HSE06 with independent particles run on GdAsO4 [I41/amd] finished: HSE06 Abbe number = 58.2, electronic dielectric constant ε_∞ (HSE06, IPA) = 3.18
r2SCAN meta-GGA run on Lu5Ge4 [Cmce] finished: rigidity modulus = 34 GPa, Young's modulus E = 89 GPa
r2SCAN meta-GGA run on Ba3Ga4O9 [P-1], (100) surface finished: surface formation energy = 0.69 J/m²
r2SCAN meta-GGA run on magnesium cadmium oxide (Mg5CdO6) [P-3m1], temperature: 300 finished: phonon thermal conductivity κ_ph in the direction where it is highest, from the Boltzmann equation with r2SCAN at 300 K = 16.86 W/(m K), Tr(κ_L)/3 of the isotopically pure material at 300 K (BTE, r2SCAN functional) = 14.31 W/(m K), 4-phonon to total scattering rate ratio for heat-carrying modes (phonon BTE, r2SCAN, 300 K) = 8.6 %, phonon MFP at 50% of cumulative κ_L at 300 K from the Boltzmann transport equation with r2SCAN = 11.7 nm, r2SCAN phonon thermal conductivity in the a direction at 300 K from Boltzmann transport theory = 16.86 W/(m K), κ_L along b at 300 K (r2SCAN, phonon BTE) = 16.86 W/(m K)
r2SCAN meta-GGA run on YP5O14 [Pnma] finished: volume per atom = 12.5 Å^3/atom; vs expt.: volume 12.38 Å³/atom (296 K, diffraction)
r2SCAN meta-GGA run on Sr2OSe [Pmmn], (0 0 1)-oriented surface finished: surface formation energy = 0.41 J/m²
r2SCAN meta-GGA run on MnFe4 intermetallic [Fmmm], (0 1 3)-oriented surface finished: surface formation energy = 2.12 J/m²
Boltzmann equation in r2SCAN+U run on magnesium vanadium oxide (Mg2VO3) [C2/m], temperature: 300 (remark: without scattering by spins) finished: directionally averaged κ_L at 300 K (BTE, r2SCAN+U) = 24.68 W/(m K), lowest directional κ_L at 300 K (r2SCAN+U, phonon BTE) = 21.84 W/(m K), κ_L,max/κ_L,min at 300 K from the r²SCAN+U phonon BTE = 1.25